Crystal; Symmetry; System; Method; Remark; Result; measured
CaNi2P2; I4/mmm; -; PBEsol; -; bulk modulus B 131 GPa; -
CsLaS2; R-3m; -; HSE06; -; computed electronic band gap 3.25 eV; -
rock salt PbSe; -; -; LDA; without LO-TO splitting; highest-frequency Γ mode without LO–TO splitting 41 cm-1; zone-centre TO phonon = 44 cm⁻¹ (NaCl type, 77 K)
hexagonal Li3Sb; P63/mmc; -; PBEsol; -; "single-crystal elastic constant C13 1.76 GPa; single-crystal elastic constant C33 76.54 GPa; single-crystal elastic constant C44 16.35 GPa; Poisson's ratio (Hill) 0.172; longitudinal sound speed in the polycrystalline material 4.539 km/s; transverse wave speed cT in a polycrystalline solid 2.856 km/s"; -
L12 ScPt3; Pm-3m; -; r²SCAN; -; formation energy per atom -1.13 eV per atom; formation enthalpy = -380 kJ/mol
C1 Ta1 V1; P3m1; -; r²SCAN; -; bulk modulus B 250 GPa; -
chalcopyrite AgGaSe2; I-42d; -; GLLB-SC; -; computed electronic band gap 1.04 eV; band gap = 1.83 eV
B3 AlSb; -; +1.5% isotropic strain within the (001) plane; GW (G0W0 from LDA); -; computed electronic band gap 1.36 eV; unstrained AlSb (F-43m): band gap = 1.6 eV
zinc blende GaSb; -; at 4 GPa; PET-OMAD-S (machine-learned potential); -; "arithmetic mean of the Voigt and Reuss shear moduli 25.92 GPa; Hill-averaged Young's modulus 68.87 GPa; single-crystal elastic constant C11 88.46 GPa; single-crystal elastic constant C12 56.25 GPa; single-crystal elastic constant C44 35.65 GPa; Poisson's ratio (Hill) 0.329"; "GaSb (F-43m) at ambient pressure: shear modulus = 34.2 GPa (isotropic average of measured elastic constants), C11 = 89.7 GPa (single crystal, 298 K, adiabatic); GaSb (cubic, F-43m) at ambient pressure: C12 = 40.33 GPa (single crystal, 298 K); GaSb (sphalerite, F-43m) at ambient pressure: Young's modulus = 76 GPa, Poisson's ratio = 0.3; GaSb (zincblende, F-43m) at ambient pressure: C44 = 43.3 GPa (single crystal)"
Al1 B1 N2; R3m; -1.5% isotropic strain within the (0001) plane; MS2; -; atomic volume 7.9 Å³ per atom; -
Be2AlRh3; P-3m1; -; PBEsol; -; atomic volume 11.4 Å³ per atom; -
Mg1 O2 Zn1; P4/mmm; +4.5% shear, axes [001] and [100]; PBEsol; -; "arithmetic mean of the Voigt and Reuss shear moduli 95.68 GPa; Hill-averaged Young's modulus 242.5 GPa; strain energy 6.731 meV per atom; shear stress 5.012 GPa; Poisson's ratio (Hill) 0.267"; -
Ag1 Au3 Mg4; Im-3m; -; PBE; -; "DOS near EF (about ±0.4 eV) 0.296 states/eV per atom; largest normal-mode wavenumber at the simulation cell's Brillouin-zone center 247.8 cm-1; mixing energy relative to MgAg and MgAu in the Pm-3m structure -4.456 meV per atom"; -
TaSiC2; P-6m2; -; r²SCAN; -; "calculated density 8.206 g/cm3; mean nearest-neighbour distance 2.015 angstrom; a-axis lattice constant 3.490 angstrom; length of lattice vector c 4.471 angstrom; mean distance d_avg of the 5 nearest atoms from the Si site 2.103 angstrom"; -
C2 Ge1 Si1; P-6m2; -1% uniaxial strain parallel to [1-100]; r2SCAN+D3(BJ); -; electron effective mass m* 0.46 m0; -
fcc Ir; Fm-3m; -; LDA (VWN); -; DOS near EF (about ±0.4 eV) 0.939 states/eV per atom; -
α-B; R-3m; -; PBEsol; -; hole effective mass (harmonic mean over directions) 0.279 m0; B (β-rhombohedral, R-3m): hole mass = 1.8 m_e
Cu1 Ti1; Pmma; -; PBEsol; -; "calculated density 6.769 g/cm3; mean nearest-neighbour distance 2.607 angstrom; a-axis lattice constant 4.381 angstrom; lattice parameter b 2.647 angstrom; length of lattice vector c 4.714 angstrom; mean distance d_avg of the 12 nearest atoms from the Ti site 2.697 angstrom"; Cu1 Ti1 (amorphous): density = 6.25 g/cm³
BaMg2Sb2; C2/m; -; PBEsol; -; bulk modulus B 40 GPa; -
C1 Si1 W2; P-6m2; -; LDA; doubtful: it includes the strain energy of another functional's geometry; formation energy per atom -0.06 eV per atom; -
cubic HgF2; -; -; PBE; -; "arithmetic mean of the Voigt and Reuss shear moduli 11.78 GPa; Hill-averaged Young's modulus 33.81 GPa; single-crystal elastic constant C11 134.8 GPa; single-crystal elastic constant C12 62.80 GPa; single-crystal elastic constant C44 4.27 GPa"; -
Ga1 N2 Y1; P-4m2; -2% isotropic strain within the (001) plane; PBEsol; -; bulk modulus B 147 GPa; -
Ta3Ru2Ti; P4/mmm; -; r²SCAN; -; "basal-plane ρλ 14.65 10⁻¹⁶ Ω m²; c-axis resistivity scaling figure of merit (ρ0λ) 29.03 10⁻¹⁶ Ω m²; Poisson's ratio (Hill) 0.346"; -
rock salt TiN; Fm-3m; at 10 GPa; PBEsol; -; "single-crystal elastic constant C44 179.8 GPa; Poisson's ratio (Hill) 0.234; longitudinal sound speed in the polycrystalline material 10.59 km/s; transverse wave speed cT in a polycrystalline solid 6.239 km/s; Debye temperature derived from elastic moduli 989.4 K"; "TiN (Fm-3m) at ambient pressure: Poisson's ratio = 0.23 (298 K), longitudinal speed of sound = 9.4 km/s (Brillouin scattering), transverse speed of sound = 5.72 km/s (Brillouin scattering); TiN (cubic, Fm-3m) at ambient pressure: C44 = 163 GPa; TiN (rock-salt (B1), Fm-3m) at ambient pressure: Debye temperature = 636 K"